lanthanum aluminum germanide (LaAl2Ge2) in No. 164, -2% uniaxial deformation along [0001] by r²SCAN → electronic density of states near the Fermi level (within about 0.2 eV) 0.336 states/eV per atom, isotropically averaged Drude plasma energy 4.436 eV, Drude plasma frequency for light polarized in the basal plane 5.291 eV, intraband plasma frequency ωp (E ∥ c) 1.742 eV, ⟨ρλ⟩ (orientational average) 18.64 10⁻¹⁶ Ω m², ab-plane ρ × λ 13.43 10⁻¹⁶ Ω m²
rock-salt titanium(IV) carbide in No. 225, (110) in-plane biaxial strain of -0.8% by r²SCAN → calculated band gap Eg 0.0 eV
rock-salt strontium monosulfide in No. 225, under 2 GPa by PET-OMAD-S (machine-learned potential) → longitudinal sound speed in the polycrystalline material 5.250 km s⁻¹, polycrystalline transverse sound velocity 2.981 km s⁻¹, Debye temperature from elastic wave velocities 334.5 K
WC-type tantalum(III) nitride by AM05+SOC → electronic density of states near the Fermi level (within about 0.2 eV) 0.027 states/eV per atom
zinc-blende indium monophosphide by GGA-PBEsol → calculated band gap Eg 0.6 eV [measured: band gap 1.35 eV (300 K)]
ordered In0.5Sc0.5N in No. 156 by r²SCAN → me* 0.22 mₑ
beta-cristobalite silicon(IV) oxide in No. 122, (001) in-plane biaxial strain of +0.75% by GGA-PBEsol → mean atomic volume 15 Å^3/atom [measured: unstrained SiO2 (P3221): volume 12.55 Å³/atom (diffraction)]
B11 TiAu by r²SCAN → mean atomic volume 17 Å^3/atom [measured: TiAu (Pm-3m): volume 17.23 Å³/atom (diffraction)]
PdAuCu6 in Fm-3m by EAM (force field) → G_VRH 27.17 GPa, Young's modulus (Voigt–Reuss–Hill average) 75.43 GPa, frequency of the highest optical mode at Γ in the computed cell 242.9 cm⁻¹, Hill-averaged Poisson ratio 0.388, longitudinal sound speed in the polycrystalline material 3.677 km s⁻¹, polycrystalline transverse sound velocity 1.571 km s⁻¹
Zn2SO in No. 115 by GGA-PBEsol → bulk modulus B0 103 GPa
In2AlP2As in No. 119 by PET-OMAD-S (machine-learned potential) → C44 40.00 GPa, Hill-averaged Poisson ratio 0.299, Vickers hardness (empirical model) 4.629 GPa, longitudinal sound speed in the polycrystalline material 4.905 km s⁻¹, polycrystalline transverse sound velocity 2.624 km s⁻¹, Debye temperature from elastic wave velocities 300.6 K
tetragonal lanthanum carbide by GGA-PBE → calculated band gap Eg 0.0 eV [measured: band gap 0 eV (a metal, no gap)]
rock-salt lanthanum monotelluride in No. 225, (111) in-plane biaxial strain of -1.5% by GGA-PBE → mean atomic volume 34 Å^3/atom [measured: unstrained LaTe (Fm-3m): volume 33.11 Å³/atom (diffraction)]
TiWRuCu in P4mm by GGA-PBEsol → lowest optical-branch frequency at the BZ center (negative for an imaginary mode) 168.0 cm⁻¹, phonon-limited basal-plane resistivity at 300 K 14.63 μΩ-cm, c-axis electron-phonon resistivity at 300 K 41.32 μΩ-cm, λe-ph 0.220, electronic mean free path at T = 300 K 9.523 nm
C15 ScAl2 by PET-OMAD-S (machine-learned potential) → longitudinal sound speed in the polycrystalline material 7.218 km s⁻¹, polycrystalline transverse sound velocity 4.423 km s⁻¹, Debye temperature from elastic wave velocities 557.1 K
Mg3SbAs in C2/m by LDA → mean atomic volume 23 Å^3/atom